Calculated properties

| crystal | symmetry | system | functional | remark | result | experiment |
|---|---|---|---|---|---|---|
| Mo-Mn-Ru-Zn compound Mo₂MnRu₃Zn₂ | #224 | double counting: fixed, bands: pbesol, kelvin: 600 | PBEsol+DMFT at 600 K with a fixed double counting, paramagnetic | - | paramagnet's gap by DMFT 0.0 eV; mass enhancement by DMFT 2.46; electronic heat capacity coefficient γ by DMFT, per formula unit 37.6 mJ/(mol K²); paramagnet's largest lasting local moment along one axis by DMFT 1.64 μB; largest instantaneous local moment along one axis by DMFT 2.56 μB | - |
| Sc₄NbS₈ (scandium niobium sulfide) | #166 | - | DFT-r2SCAN | - | formation energy -1.84 eV/atom | - |
| ErH₂(BH₄) | #50 | - | HSE06+D3 | 4f levels left out | calculated least direct gap 1.09 eV | - |
| Nb4Mn6NiBe | P-3m1 | - | DFT-r2SCAN | - | net magnetic moment 0.00 μB/atom | - |
| NiSbO(PO4) | C2/c | - | r2SCAN+U+rVV10 | - | net magnetic moment 0.00 μB/atom | - |
| CaSO4 | P3121 | - | DD-r2SCANH | - | calculated band gap 9.92 eV | - |
| CaGeP₂ | #122 | - | DFT-r2SCAN | - | volume 23.1 Å³/atom | - |
| V₅Au₂Ge (vanadium gold germanide) | #140 | - | DFT-r2SCAN | - | largest atomic moment 1.82 μB; magnetisation 0.00 T; size of the spin polarisation at Fermi level 0.00 % | - |
| Na₁₅SrIn₄O₉F₁₁ | #6 | - | DFT-r2SCAN | - | volume 12.5 Å³/atom | - |
| BaGa₃SbO₅ | #2 | - | DFT-r2SCAN | - | density 5.72 g/cm³; energy above competing phases 105 meV/atom; cohesive energy 4.71 eV/atom; states at Fermi level 0.06 per eV per atom | - |
| Co₂GeTe₅ | #194 | - | r2SCAN+rVV10 | - | formation energy -0.02 eV/atom | - |
| CaCoC (calcium cobalt carbide) | #131 | - | DFT-r2SCAN | - | formation energy 0.08 eV/atom | - |
| PtSnO₄(CO₂) | #186 | - | r2SCAN+rVV10 | - | density 5.83 g/cm³; energy above competing phases 152 meV/atom; cohesive energy 5.01 eV/atom | - |
| K₂Fe₈O₁₃ (potassium iron oxide) | #166 | - | r2SCAN+U | - | formation energy -1.71 eV/atom | - |
| Sr₂C (strontium carbide) | #123 | - | DFT-r2SCAN | - | largest atomic moment 0.05 μB; magnetisation 0.06 T; size of the spin polarisation at Fermi level 10 % | - |
| FeGeF₇ | #20 | - | r2SCAN+U+rVV10 | - | volume 11.6 Å³/atom | - |
| Sr₃Sc₃Sb₄ (strontium scandium antimonide) | #83 | - | DFT-r2SCAN | - | formation energy -1.02 eV/atom | - |
| Sr₂YCoO₅ (strontium yttrium cobalt oxide) | #62 | - | r2SCAN+U | - | volume 13.7 Å³/atom | - |
| GeSe | #6 | - | optB86b-vdW | - | formation energy -0.23 eV/atom | GeSe (Pnma): formation enthalpy -50.3 kJ/mol (298.15 K, fluorine combustion calorimetry) |
| CuCd₃Os₄O₁₃F | #8 | - | r2SCAN+U | - | net magnetic moment 0.01 μB/atom | - |
| AgZn₂InSe₄ (silver zinc indium selenide) | #121 | - | r2SCAN+rVV10 | - | volume 24.9 Å³/atom | - |
| ScGa₂CrSe₆ (scandium gallium chromium selenide) | #11 | - | r2SCAN+rVV10 | - | formation energy -1.05 eV/atom | - |
| MnAl₄O₈ (manganese aluminum oxide) | #14 | - | DFT-HSE06 | - | calculated least direct gap 3.04 eV; density 4.33 g/cm³; energy above competing phases 29 meV/atom | - |
| TcTe₂O₆ | #108 | - | DFT-HSE06 | - | formation energy -1.11 eV/atom | - |
| Ti-Fe-Be compound TiFeBe₄ | #186 | - | DFT-r2SCAN | - | net magnetic moment 0.00 μB/atom | - |
| MgVO2 | R-3m | - | r2SCAN+U | - | net magnetic moment 0.00 μB/atom | - |
| AlSbO₃S | #2 | - | r2SCAN+rVV10 | - | formation energy -2.00 eV/atom | - |
| cubic CaTiO₃ | #221 | - | DFT-r2SCAN | - | volume 11.4 Å³/atom | CaTiO3 (Pnma): volume 11.17 Å³/atom (diffraction) |
| Ni₉Ge (nickel germanide) | #83 | - | DFT-PBEsol | - | net magnetic moment 0.32 μB/atom | - |
| HfZr₄C₄ (hafnium zirconium carbide) | #12 | - | DFT-r2SCAN | - | net magnetic moment 0.00 μB/atom | - |
| MgIn₂SnP₄ (magnesium indium tin phosphide) | #121 | - | r2SCAN+rVV10 | - | density 4.10 g/cm³; energy above competing phases 0 meV/atom; cohesive energy 3.47 eV/atom | - |
| W₃BC₂ (101̄0) | #187 | - | DFT-r2SCAN | - | surface energy 2.72 J/m2 | - |